Computed values

At the PET-OMat-S+D3(BJ) (machine-learned potential) level, CdS4Zn3 in P3m1 shows an energy of formation of -0.80 eV per atom.
According to LDA, CrO2Pd delafossite (remark: not the ground state) has a net moment of 0.68 μB per atom.
At the PET-OMat-S (machine-learned potential) level, Tl in Im-3m shows a bulk modulus of 26 GPa. Experiment gives Tl (P63/mmc) a bulk modulus of 35.9 GPa (298 K, isothermal).
According to revTPSS, cubic perovskite BaO3Ru in Pm-3m (remark: doubtful) has a volume of 13.1 Å³ per atom. Measurements on BaO3Ru (R-3m) find a volume of 13.78 Å³/atom (diffraction).
According to GGA-PBEsol, AsIn4N3 in Cm has a density of states within about 0.2 eV of the Fermi level of 0.115 states/eV per atom.
According to PBE+D3(BJ), Hf2SSe3 in P3m1 (+2% biaxial strain parallel to (0001), zero out-of-plane strain) has a calculated smallest direct gap of 1.305 eV. In the lab, unstrained Hf2SSe3 (alloy, P-3m1) shows a band gap of 1.35 eV (300 K, optical absorption edge).
According to GGA-PBE, Cr2SnV in Ama2 has a density of 7.690 g/cm³, a mean distance to the nearest neighbour of 2.480 Å, a lattice constant a of 4.360 Å, a lattice constant b of 9.756 Å, a lattice constant c of 5.556 Å and a mean distance from the Cr site to its first shell of neighbours of 2.709 Å.
At the r2SCAN+rVV10 level, CdS6Sn5 in Pm shows a volume of 23.7 Å³ per atom.
At the vdW-DF level, PbSnTe2 in P4/mmm (+0.75% uniaxial strain along [100]) (remark: without LO-TO splitting) shows a top optical phonon of 68 cm⁻¹. Experimentally, unstrained Pb0.5Sn0.5Te (alloy, cubic rocksalt, Fm-3m) has a highest zone-centre phonon of 41.13 cm⁻¹ (300 K, inelastic neutron scattering).
At the PBE+D3(BJ) level, Bi2OTe2 in P4/nmm shows a calculated band gap of 0.55 eV.
According to MACE-MPA-0 (machine-learned potential), zeta′-Au5Sn has a volume of 19.0 Å³ per atom. Experiment gives it a volume of 17.88 Å³/atom (diffraction).
According to rSCAN, B2 CuZn has a density of states within about 0.2 eV of the Fermi level of 0.236 states/eV per atom and a mean Fermi velocity of 14.09 10⁵ m/s.
At the optB88-vdW level, C15 ZrZn2 in Fd-3m (-3% uniaxial strain along [001]) shows a density of states within about 0.2 eV of the Fermi level of 1.214 states/eV per atom, an energy relative to the unstrained cell of 7.966 meV/atom and a uniaxial stress, positive in tension of -5.409 GPa.
At the HSE06@PBE level, MoSeTe3W in P3m1 (strained +2.25% in shear between [11-20] and [1-100]) shows a calculated smallest direct gap of 1.541 eV.
According to PET-OMat-S (machine-learned potential), Al5Bi2Sb3 in R3m has an elastic constant C44 of 22.89 GPa.
According to GGA-PBE, rock-salt BrNa (+2.4% biaxial strain parallel to (001), zero out-of-plane strain) (remark: without LO-TO splitting) has a top optical phonon of 129 cm⁻¹. Experimentally, BrNa (Fm-3m) has a highest zone-centre phonon of 135 cm⁻¹ (film, far-infrared transmission).
At the vdW-DF level, a 2D sheet of GeSb2Te4 shows an electron affinity of 4.25 eV.
According to GGA-PBE, O6Si2Ti in C222 (biaxial ε_∥ = -1%, (001) plane) has a longest distance from Si to its first shell of neighbours of 1.632 Å and a strain normal to the (001) plane of 1.234 %.
According to GGA-PBE, B3CSmV in Pbam has an energy of formation of -0.51 eV per atom.
At the GGA-PBEsol level, a 2D sheet of HfSSe (ε_biax = +1.6% in plane) shows a mean distance to the nearest neighbour of 2.590 Å, a height between the outermost atoms of 2.959 Å, a shortest distance from Hf to its first shell of neighbours of 2.545 Å and a longest distance from Hf to its first shell of neighbours of 2.678 Å.
At the PBE+D3 level, zinc-blende CdS in F-43m shows a calculated smallest direct gap of 1.114 eV. In experiments on CdS (F-43m), the band gap is 2.42 eV (sphalerite, 298 K).
At the GGA-PBE level, gamma AlTi (biaxial ε_∥ = +2.4%, (100) plane) shows a calculated band gap of 0.00 eV. When unstrained AlTi (phase not stated) is measured, the band gap is 0 eV (metallic, no gap).
According to WC, CdMnO2 in C2/m (uniaxial strain ε = +1.6% along [100]) has a largest spin moment on one atom of 4.008 μB.
According to PET-OMAD-S (machine-learned potential), L10 NiZn in P4/mmm (-2.4% biaxial strain in the (001) plane) (remark: without LO-TO splitting) has a top optical phonon of 268 cm⁻¹.